crystal & space group & case & functional & remark & result & experiment \\
\hline
Ca2Ag7AuP4 & Pm & -1.2% biaxial strain in the (001) plane & PBEsol & - & mean density of states in a window of roughly ±0.4 eV centred on E_F 0.182 states/eV per atom; E(ε) − E(0) 2.504 meV/atom; mean in-plane stress σ_∥ (positive = tensile) -1.823 GPa & - \\
Ni₅Pd₄CoFe & Cm & ε_biax = +3% in the (001) plane & BEEF-vdW & - & mean density of states in a window of roughly ±0.4 eV centred on E_F 1.121 states/eV per atom; spin polarization around the Fermi energy -64.42 %; highest spin magnetic moment among all atomic sites 2.957 Bohr magnetons & - \\
Pt3Pb3Se5Te & P3m1 & - & HSE06 & - & mean density of states in a window of roughly ±0.4 eV centred on E_F 0.348 states/eV per atom & - \\
Pt₅Cr & Pm & +2.4% uniaxial strain parallel to [010] & MS-PBEl & - & mean density of states in a window of roughly ±0.4 eV centred on E_F 1.058 states/eV per atom; highest spin magnetic moment among all atomic sites 2.890 Bohr magnetons & - \\
MoTa₂Si₂C₅ & P3m1 & - & PBEsol & - & mean density of states in a window of roughly ±0.4 eV centred on E_F 0.409 states/eV per atom & - \\
Sn₂AgAu₈ & C2/m & - & OFR2 & - & mean density of states in a window of roughly ±0.4 eV centred on E_F 0.289 states/eV per atom & - \\
VS & Cmcm & - & vdW-DF-cx & - & mean density of states in a window of roughly ±0.4 eV centred on E_F 0.725 states/eV per atom & - \\
NiTaF6 & P4/mmm & P4/mmm order with 67% unlike pairs & LDA & - & mean density of states in a window of roughly ±0.4 eV centred on E_F 0.609 states/eV per atom; spin polarization around the Fermi energy -52.21 %; highest spin magnetic moment among all atomic sites 1.410 Bohr magnetons & - \\
Sc₄PAsBi₂ & P2/m & ordering with P2/m symmetry, 46% of pairs unlike & PBEsol & - & mean density of states in a window of roughly ±0.4 eV centred on E_F 0.390 states/eV per atom & - \\
Ba3CoNb2O9 & P-3m1 & +4.5% shear strain between [0001] and [11-20] & PBEsol & - & mean density of states in a window of roughly ±0.4 eV centred on E_F 0.228 states/eV per atom; spin polarization around the Fermi energy -92.66 %; highest spin magnetic moment among all atomic sites 2.577 Bohr magnetons; E(ε) − E(0) 5.178 meV/atom; shear stress component 2.900 GPa & unstrained Ba3CoNb2O9 (P-3m1): ordered moment = 1.02 μB (for Co, 0.244 K, neutron powder diffraction) \\
Mg₆Ba₂Si₂Ge & Amm2 & - & HSE06 & - & mean density of states in a window of roughly ±0.4 eV centred on E_F 0.305 states/eV per atom & - \\
Ni₇Co₅ & C2/m & - & PBEsol & doubtful & mean density of states in a window of roughly ±0.4 eV centred on E_F 1.139 states/eV per atom & - \\
Re3Pt12Cu & P4/mmm & - & r2SCAN+rVV10 & - & mean density of states in a window of roughly ±0.4 eV centred on E_F 1.088 states/eV per atom & - \\
CrMo₂Nb₃C₂N₄ & Cm & - & HSE06 & - & mean density of states in a window of roughly ±0.4 eV centred on E_F 0.232 states/eV per atom & - \\
TlCuSeS & P4̄ & - & PBEsol & - & mean density of states in a window of roughly ±0.4 eV centred on E_F 0.188 states/eV per atom & - \\
MoMnAs & P-43m & -0.75% uniaxial strain along [110] & SG4 & - & mean density of states in a window of roughly ±0.4 eV centred on E_F 0.470 states/eV per atom; E(ε) − E(0) 0.536 meV/atom; σ (uniaxial, tension positive) -1.471 GPa & - \\